Calculated properties

According to CHGNet 0.3.0 (machine-learned potential), HfO2 (Pca21) (+1.5% biaxial strain in the (001) plane) has a cell volume per atom of 11.6 Å³ per atom. Experimentally, unstrained HfO2 (P21/c) has a volume of 11.53 Å³/atom (diffraction). At the LDA level, trigonal Te (P3121) (at 2 GPa) shows a lowest zone-centre optic mode frequency (negative when imaginary) of 77.77 1/cm.